Bi1 Pt1 S3 (space group P-1)
functional: r2SCAN+rVV10
remark: the magnetic order is undecided
highest magnetic moment on any atom: 0.17 μ_B
magnetic polarization J: 0.00 T
spin polarization ratio at the Fermi energy (absolute value): 0.00 %
energy of the lowest non-ferromagnetic order relative to the ferromagnetic state: -2 meV per magnetic atom

Ba1 La1 O5 Sb1 (space group Pnma)
functional: PET-MAD, harmonic, on a structure that the potential relaxed and DFT didn't
minimum optical mode frequency at Γ from a machine-learning force field (MLFF, imaginary modes negative): 52 cm-1
MLIP highest zone-center phonon frequency without the non-analytical correction: 704 cm-1
lowest vibrational wavenumber among modes that double the unit cell (machine-learned force field, negative when imaginary): 30 cm-1
MLIP minimum phonon frequency ω_min (negative if imaginary, otherwise 0): 0 cm-1
maximum phonon frequency (machine-learning potential): 710 cm-1
average phonon frequency from a machine-learning interatomic potential: 301 cm-1

Eu1 Pt1 Te5 Ti1 (space group Pm)
functional: r2SCAN
remark: the magnetic order is undecided
magnetization M: 0.88 Bohr magnetons per atom

B-type Y2O3, spin-paired calculation
functional: r2SCAN+U
atomic volume: 13.8 Å^3/atom
measured: Y2O3 (Ia-3): volume 14.91 Å³/atom (diffraction)

Ge1 Hg1 Sb2 (space group I-42d)
functional: r2SCAN+rVV10
incompressibility: 50 GPa

Mn2 O6 Ru1 (space group P42/mnm)
functional: r2SCAN
modulus of rigidity: 119 GPa
modulus of elasticity: 307 GPa

Cr2 Mo3 N6 (space group Cm)
functional: r2SCAN
highest magnetic moment on any atom: 2.29 μ_B
magnetic polarization J: 0.00 T
energy of the lowest non-ferromagnetic order relative to the ferromagnetic state: -94 meV per magnetic atom

Ir2 O7 Si1 (space group P1)
functional: r2SCAN+rVV10
remark: the magnetic order is undecided
magnetization M: 0.00 Bohr magnetons per atom

Ge1 N2 (space group I-4m2)
functional: r2SCAN
magnetization M: 0.00 Bohr magnetons per atom

Ca2 P1 Y1 (space group Immm)
functional: r2SCAN
ΔE_f: -0.72 eV per atom

ScGa2N3 (space group Imm2)
functional: r2SCAN
atomic volume: 11.6 Å^3/atom

Fe9 O16 V3 (space group P1)
functional: r2SCAN+U
calculated density: 4.98 g/cc

TcRu3 (space group P-6m2)
functional: r2SCAN
calculated bandgap: 0.00 eV

C2 Ta5 Zr1 (space group P21/m)
functional: r2SCAN
ΔE_f: -0.43 eV per atom

SrZnGa2S5 (space group P212121)
functional: r2SCAN
magnetization M: 0.00 Bohr magnetons per atom

C2 Fe1 Mn4 V1 (space group P-1)
functional: r2SCAN
magnetization M: 0.19 Bohr magnetons per atom

Fe2 Ni1 S3 (space group R-3c), j: 1.0, double counting: fixed, bands: r2scan, kelvin: 600
functional: r2SCAN+DMFT at 600 K with J = 1 eV and a fixed double counting, paramagnetic
gap in the paramagnetic DMFT spectral function: 0.0 eV
largest persistent on-site moment along one axis in the paramagnetic DMFT solution: 2.17 μ_B
largest DMFT instantaneous on-site magnetic moment (z component): 2.59 μ_B

Co1 Mo1 (space group P21/m), double counting: fixed, bands: r2scan, kelvin: 600
functional: r2SCAN+DMFT at 600 K with a fixed double counting
magnetic-ion character at the poorer band edge in DMFT, set to 0 if gapless or if a wide band determines the gap: 0.00 %

Al1 O5 Sc1 Ti1 (space group Cmc21)
functional: r2SCAN
ΔE_f: -3.46 eV per atom

Ge2 Mo1 N4 (space group P63/mmc), spin-paired calculation
functional: r2SCAN
calculated density: 6.15 g/cc
atomization energy per atom: 5.00 eV per atom

Ge1 N3 P1 Sr1 (space group C2/m)
functional: r2SCAN
magnetization M: 0.00 Bohr magnetons per atom

Ga1 O1 P1 Zn1 (space group P21)
functional: r2SCAN+rVV10
atomic volume: 15.9 Å^3/atom

Ga2O3 (space group Cmc21)
functional: r2SCAN+rVV10
magnetization M: 0.00 Bohr magnetons per atom

I-Cu2WS4 (space group I-42m)
functional: r2SCAN
atomic volume: 22.2 Å^3/atom

Ag2 Co1 Fe1 (space group P4mm)
functional: r2SCAN
calculated density: 9.57 g/cc
E_compound − E_competing phases: 30 meV per atom
atomization energy per atom: 3.86 eV per atom

Co2 Pd4 Sc3 Sn3 (space group I4/mmm)
functional: r2SCAN
remark: the magnetic order is undecided
highest magnetic moment on any atom: 1.52 μ_B
magnetic polarization J: 0.15 T
spin polarization ratio at the Fermi energy (absolute value): 19 %
energy of the lowest non-ferromagnetic order relative to the ferromagnetic state: 4 meV per magnetic atom

Cs5 Ge1 H3 N2 O3 (space group P1), gap: HSE06, wavelength: 589, thickness: 500
functional: r2SCAN
calculated Kane energy parameter of the lowest vertical band-to-band transition: 0.18 eV

Ru1 Ta1 (space group P2/m)
functional: r2SCAN
modulus of rigidity: 113 GPa
modulus of elasticity: 296 GPa
measured: Ru1 Ta1 (L1_0, P4/mmm): Young's modulus 250 GPa

Co1 O2 Rb3 (space group Pnma)
functional: HSE06
calculated E_g (direct): 2.75 eV

Cr4Ti5Si3O20 (space group P1)
functional: a test of r2SCAN+U's magnetic order (no splitting calculated)
remark: not an altermagnet
average altermagnetic splitting ⟨ΔE⟩ from HSE06: 0.000 eV

Heusler Co2TiSn (space group Fm-3m), (331) surface
functional: PBEsol
surface formation energy: 2.01 J m-2

SrPrTc2O5N (space group I222)
functional: r2SCAN
atomic volume: 12.4 Å^3/atom